Calculations on rhombohedral Al1 Ga5 N6 [No. 146] (-0.5% uniaxial strain parallel to [0001]) with r2SCAN yield a mean transverse strain of 0.099 %.
Calculations on tetragonal Ba1 Ca1 Mn2 O6 [No. 123] (ε_biax = +1% in the (001) plane) with PBE (remark: not the ground state) yield a lattice constant a of 5.535 Å, a lattice constant c of 3.809 Å, a density of 5.454 g/cm³, a mean distance to the nearest neighbour of 2.089 Å, a shortest distance from Ba to its first shell of neighbours of 2.768 Å and a longest distance from Ba to its first shell of neighbours of 2.795 Å.
Calculations on Rh3Co7 [P3m1] (+2% biaxial strain in the (0001) plane) with PBEsol yield a strain normal to the (0001) plane of -1.235 %.
Calculations on NiAs-type MnSb [P63/mmc] (spins alternating (10-10) planes) with PBEsol (remark: doubtful: it includes the strain energy of another functional's geometry) yield an energy relative to the ferromagnetic start of 43.54 meV per Mn atom.
With PET-OMat-S (machine-learned potential), we obtain for M′-NdTaO4 (ε_biax = -2% in the (010) plane) a volume of 13.3 Å³ per atom. As measured, unstrained NdTaO4 (C2/c) has a volume of 13.12 Å³/atom (diffraction).
Calculations on hexagonal Au2 Sr1 [No. 191] (ε_biax = -1.5% in the (0001) plane) with PW91 yield a theoretical band gap of 0.00 eV.
With r2SCAN+D3(BJ), we obtain for trigonal Mo4 S3 Se4 Te1 [No. 156] a hole mass (harmonic mean over directions) of 1.136 m_e.
Calculations on monoclinic Ag1 Bi1 I1 P1 [No. 6] (at 1.5 GPa) with PBE (remark: doubtful) yield a density of states within about 0.2 eV of the Fermi level of 0.257 states/eV per atom.
Calculations on orthorhombic Mo1 Nb1 [No. 65] (ε_biax = +1.5% in the (100) plane) with r2SCAN yield a volume of 17.0 Å³ per atom.
With LAK, we obtain for SnSiO4 [F-43m] a mean electron effective mass of 0.51 electron masses.
Calculations on infinite-layer CaCuO2 (ε_biax = +2.4% in the (001) plane) with r2SCAN yield a density of states within about 0.2 eV of the Fermi level of 0.180 states/eV per atom and a mean Fermi velocity of 6.564 10⁵ m/s.
With PBE, we obtain for tetragonal C1 N1 Ni8 [No. 123] (FM spin arrangement) a volume of 10.4 Å³ per atom.
With PBE, we obtain for tetragonal O4 Ti1 Zr1 [No. 119] (+3% uniaxial strain parallel to [001]) a volume of 13.3 Å³ per atom.
With SevenNet-0 (machine-learned potential), we obtain for beta-CuPd (ε_biax = +1% in the (001) plane) a volume of 13.7 Å³ per atom. When unstrained CuPd (Pm-3m) is measured, the volume is 13.34 Å³/atom (diffraction).
With PET-OMat-S (machine-learned potential), we obtain for InGaN2 [P3m1] (-1% biaxial strain in the (0001) plane) an energy relative to the unstrained cell of 2.542 meV/atom and a mean in-plane stress, positive in tension of -2.979 GPa.
With PBEsol, we obtain for cubic In3 Sb1 [No. 225] a density of 7.423 g/cm³, a mean distance to the nearest neighbour of 3.236 Å, a lattice constant a of 7.472 Å and a mean distance from the In site to its 8 nearest neighbours of 3.236 Å.
With SevenNet-0 (machine-learned potential), we obtain for monoclinic Pd4 Pt1 Ru1 Si3 [No. 6] a formation energy of -0.61 eV per atom.
With r2SCAN+D3(BJ), we obtain for 6H-SiC [No. 186] (initial space group P63mc) (remark: doubtful: it includes the strain energy of another functional's geometry) a formation energy of -0.38 eV per atom. Experimentally, it has a formation enthalpy of -65.2 kJ/mol, or -0.338 eV/atom (6H, 298 K).
Calculations on rhombohedral Bi3 Ga1 O6 [No. 146] with PBE (remark: doubtful) yield a hole mass (harmonic mean over directions) of 1.119 m_e.
Calculations on trigonal Ge7 Si1 [No. 156] with HSE06 yield a theoretical smallest direct gap of 0.619 eV.
With HSE06@PBE, we obtain for monoclinic Ga3 In5 S3 Se5 [No. 6] (ε_biax = +1% in the (001) plane) a theoretical band gap of 1.17 eV.
With PBE, we obtain for In2NAs [R3m] (remark: without LO-TO splitting) a highest zone-center phonon frequency of 455 cm⁻¹.
Calculations on Sn2AsF [Pmn21] (at 1.5 GPa) with LDA yield a theoretical band gap of 0.00 eV.
With PBE, we obtain for cubic Fe1 Mn1 O8 Ti4 [No. 216] a net magnetic moment of 0.42 μB per atom.